How well do first-principles methods describe MnCoP (Pnma)?

Volume. In the lab it is 11.68 Å³/atom (diffraction), 11.63 Å³/atom (diffraction) and 11.64 Å³/atom (diffraction). Calculations give 11.27 Å³/atom with PBE, 11.27 Å³/atom with MACE-MPA-0 (machine-learned potential), 10.83 Å³/atom with PBEsol, 11.27 Å³/atom with SevenNet-l3i5 (machine-learned potential), 11.22 Å³/atom with CHGNet 0.3.0 (machine-learned potential), 11.3 Å³/atom with PET-OMat-S (machine-learned potential), 10.43 Å³/atom with LDA and 11.3 Å³/atom with r²SCAN.

Net moment. Experiment gives 1 μB (saturation moment per atom, approximate) and 1.01 μB/atom (from the magnetisation). Calculations give 0.933 μB/atom with LDA, 0.992 μB/atom with PBE, 0.899 μB/atom with optB86b-vdW, 0.96 μB/atom with PBEsol, 0.977 μB/atom with WC, 1.033 μB/atom with r²SCAN, 0.945 μB/atom with PW91, 1.009 μB/atom with MS2, 0.928 μB/atom with LDA (VWN) and 1.034 μB/atom with r2SCAN+rVV10.